At the GLLB-SC level, rhombohedral Ag6BiSbSe6 (#146) shows a hole mass (harmonic mean over directions) of 0.499 m_e.
At the DFT-PBE level, monoclinic LuInO3 (#12) shows a calculated band gap of 2.57 eV.
At the DFT-PBEsol level, L12 MnPt3 shows a magnetic moment of 1.05 μB per atom. As measured, it has a saturation moment per atom of 1.01 μB.
According to PBE+U, orthorhombic MnFeCr4O8 (#44) has a largest spin moment on one atom of 4.570 μB.
According to DFT-PBEsol, rhombohedral K4CdAs2 (#166) has a volume of 37.5 Å³ per atom. In experiments on K4CdAs2 (R-3m), the volume is 38.42 Å³/atom (diffraction).
At the DFT-PBE level, CSi5 (Imm2) shows a density of 2.552 g/cm³, a mean distance to the nearest neighbour of 2.071 Å, a lattice constant a of 3.569 Å, a lattice constant b of 10.86 Å, a lattice constant c of 5.117 Å and a mean distance from the C site to its 4 nearest neighbours of 1.982 Å.
According to PBE+D3(BJ), rhombohedral SrAl2B2S7 (#155) has a volume of 26.4 Å³ per atom.
According to HSE06@PBE, monoclinic YInN2 (#11) (+3% biaxial strain in the (010) plane, other dimensions held) has a calculated smallest direct gap of 1.162 eV.
At the DFT-r2SCAN level, a sheet of HfSn3Se6S2 shows an ionization energy of 6.39 eV.
At the HSEsol level, rhombohedral B2AsSb (#160) (-2% uniaxial strain along [0001]) shows a calculated smallest direct gap of 2.141 eV.
At the PBE+D3(BJ) level, HfSTe (R3m) (on the lattice of MoSTe) shows a density of states within about 0.2 eV of the Fermi level of 0.852 states/eV per atom, a mean Fermi velocity of 3.399 10⁵ m/s, an elastic constant C11 of 61.40 GPa, an elastic constant C12 of 119.8 GPa, an elastic constant C13 of 52.55 GPa and an elastic constant C33 of 165.4 GPa.
At the PET-OMat-S (machine-learned potential) level, RuRhCo2 (P3m1) shows a formation energy of 0.09 eV per atom.